Simulation summary

vdW-DF-cx gives PtPdSi₂ (space group Pmc2₁) (remark: doubtful: it includes the strain energy of another functional's geometry) a formation energy of -0.58 eV/atom. DFT-LDA gives zinc germanium dinitride (ZnGeN₂) (space group P2₁/c) (remark: doubtful: it includes the strain energy of another functional's geometry) a formation energy of -0.57 eV/atom. PET-MAD-S 1.6 (machine-learned potential) gives Mg4AgAu3 (space group Im-3m) a formation energy of -0.52 eV/atom. PBE+D3(BJ) gives a sheet of CuSnO2 (space group P4mm) (1 layer) a formation energy of -0.74 eV/atom. DFT (PBE) predicts that TiTaW₂ (space group Cmm2) has a formation energy of 0.01 eV/atom. SevenNet-l3i5+D3(BJ) (machine-learned potential) gives ordered Ga₀.₅Al₀.₅P (space group R3m) a formation energy of -0.50 eV/atom. PBE+rVV10L predicts that lanthanum dodecaboride (LaB₁₂) (space group Fm-3m) (remark: doubtful: it includes the strain energy of another functional's geometry) has a formation energy of -0.19 eV/atom. PET-MAD-S 1.6 (machine-learned potential) gives a two-dimensional crystal of Sc₂F₃Br₃ (space group R3) (1 monolayer) (remark: doubtful: it includes the strain energy of another functional's geometry) a formation energy of -3.07 eV/atom. DFT (PBEsol) predicts that HfZr₃C₃N (space group Amm2) (remark: doubtful: it includes the strain energy of another functional's geometry) has a formation energy of -1.24 eV/atom. DFT (PBEsol) predicts that Tl₃NSe₂S (space group Cm) (remark: doubtful: it includes the strain energy of another functional's geometry) has a formation energy of 0.12 eV/atom. DFT (PBEsol) gives orthorhombic TiNiSi a formation energy of -0.91 eV/atom. DFT (PBEsol) gives Sn₂PbSiGe₄ (space group Pm) a formation energy of 0.16 eV/atom. DFT (PBE) predicts that B2 IrAl (remark: doubtful: it includes the strain energy of another functional's geometry) has a formation energy of -0.89 eV/atom. Measurements on it find a formation enthalpy of -185 kJ/mol (give or take 0.018, by direct synthesis calorimetry). SevenNet-0+D3(BJ) (machine-learned potential) gives antimony sulphoiodide (SbSI) (space group Pnma) a formation energy of -0.56 eV/atom. When SbSI (phase not stated) is measured, the formation enthalpy is -25.4 kcal/mol (vapour pressure measurement). PBE+D3 gives chalcopyrite CuInSe2 (space group I-42d) (remark: doubtful: it includes the strain energy of another functional's geometry) a formation energy of -0.46 eV/atom. In the lab, it shows a formation enthalpy of -200 kJ/mol. DFT-LDA predicts that bismuth(III) oxyiodide (BiOI) (space group Pnma) (remark: doubtful: it includes the strain energy of another functional's geometry) has a formation energy of -1.04 eV/atom.